Simulation summary

InCuSSe in I2₁2₁2₁, no. 24, -1.5% biaxial strain in the (001) plane; DFT-LDA; energy relative to the unstrained cell: 2.400 meV/atom; mean in-plane stress, positive in tension: -1.146 GPa
Ge₂ZrSiO₆ in P4/mmm, no. 123, on the lattice of Ge2ZrTiO6; r2SCAN meta-GGA (remark: doubtful); hole mass (harmonic mean over directions): 1.605 m_e
LuYSi₂O₇ in C2, no. 5, -1.6% uniaxial strain along [001]; DFT-LDA; theoretical band gap: 4.53 eV
GaSe, sheet; PW91; electron affinity: 3.79 eV
Y2Sc3N5 in C2/m, +1.5% biaxial strain in the (001) plane; PET-MAD-S 1.6 (machine-learned potential); volume: 13.0 Å³ per atom
NiFe₆Y₃B₂ in P6₃/mmc, no. 194; DFT (PBE); volume: 13.7 Å³ per atom
VNbN₂ in Pmm2, no. 25; r2SCAN meta-GGA; density of states within about 0.4 eV of the Fermi level: 0.145 states/eV per atom
Ta5Ge3 in I4/mcm, -0.5% biaxial strain in the (001) plane; r2SCAN meta-GGA; strain normal to the (001) plane: 0.412 %
B2 MgLa in Pm-3m, -3% biaxial strain in the (001) plane, other dimensions held; r2SCAN+D3(BJ)-ATM; density of states within about 0.2 eV of the Fermi level: 0.923 states/eV per atom; mean Fermi velocity: 4.069 10⁵ m/s; mean in-plane stress, positive in tension: -2.591 GPa
Ga₂InAs₃ in I4̄m2, no. 119, +1.6% biaxial strain in the (001) plane; GFN1-xTB (tight binding) (remark: without LO-TO splitting); highest zone-center phonon: 230 cm⁻¹
rock-salt GaTe; r2SCAN meta-GGA (remark: doubtful: it includes the strain energy of another functional's geometry); energy relative to the P63/mmc structure: 200.3 meV/atom
VNbTaN₃ in Pm, no. 6; MACE-MPA-0 (machine-learned potential); formation energy: -0.97 eV per atom
Sn₂CuAu in P6̄m2, no. 187, -1% uniaxial strain along [1-100]; PET-OMat-S (machine-learned potential); volume: 21.5 Å³ per atom
BePt₂Si in Fm3̄m, no. 225, on the lattice of Pt2BeGa; SevenNet-0 (machine-learned potential); lowest optical phonon at the zone centre (negative if imaginary): -58.12 cm⁻¹
ordered MoSe₁.₂₅Te₀.₇₅ in Pm, no. 6, -1.5% biaxial strain in the (001) plane; PBE+D3(BJ) (remark: doubtful); static dielectric constant: 16.7
Al₃Ni₂₀B₆ in Fm3̄m, no. 225; DFT (PBE); largest spin moment on one atom: 0.000 μB
AgCr₃N in P4̄m2, no. 115; DFT (PBEsol); density: 7.815 g/cm³; mean distance to the nearest neighbour: 2.094 Å; lattice constant a: 3.874 Å; lattice constant c: 3.935 Å; mean distance from the Cr site to its 2 nearest neighbours: 1.949 Å
SnPb₂I₆ in P3̄m1, no. 164; DFT-LDA; lowest optical phonon at the zone centre (negative if imaginary): 19.61 cm⁻¹
ordered In₀.₅Ga₀.₅P₀.₇₅Sb₀.₂₅ in Cm, no. 8; SevenNet-l3i5 (machine-learned potential); bulk modulus: 56 GPa
AlScCu₂O₄ in P2/m, no. 10; DFT (PBEsol); volume: 11.3 Å³ per atom
GaInNAs in Pmm2, no. 25; optB88-vdW; density of states at the Fermi level: 0.252 states/eV per atom; mean Fermi velocity: 5.023 10⁵ m/s
Ag₂Na₃F₅ in R3̄m, no. 166; DFT (PBEsol); density: 4.808 g/cm³; mean distance to the nearest neighbour: 2.322 Å; lattice constant a: 3.250 Å; lattice constant c: 43.00 Å; mean distance from the Ag site to its 6 nearest neighbours: 2.476 Å
NbScSr₂O₆ in P4/mmm, no. 123; DFT (PBE); theoretical smallest direct gap: 0.873 eV
ordered Cd₀.₂Zn₀.₈S₀.₈Se₀.₂ in R3m, no. 160, -0.75% biaxial strain in the (0001) plane; DFT (PBEsol); strain normal to the (0001) plane: 0.519 %
Na2InScF6 in Fm-3m; HSEsol; theoretical smallest direct gap: 3.266 eV
ordered CdTe₀.₂₅S₀.₂₅Se₀.₅ in P3m1, no. 156, +3% biaxial strain in the (0001) plane; DFT (PBEsol); strain normal to the (0001) plane: -2.758 %
YNi5Sn in Pnma; DFT (PBE); volume: 14.3 Å³ per atom
Te in Pm3̄m, no. 221; DFT-LDA; volume: 31.0 Å³ per atom; vs lab value: Te (P3121): volume = 33.94 Å³/atom (diffraction)
Mo4S6SeTe in Pm; PET-MAD-S 1.6+D3(BJ) (machine-learned potential); bulk modulus: 54 GPa
Cu₂AgCo in P4/mmm, no. 123, at 2.5 GPa; DFT-LDA; magnetic moment: 0.37 μB per atom
Ti₂HfN₃ in C2/m, no. 12, -1.5% biaxial strain in the (001) plane; PET-OMat-S (machine-learned potential); volume: 10.2 Å³ per atom
WGeSi in Cmcm, no. 63; PET-OMAD-S (machine-learned potential); volume: 14.1 Å³ per atom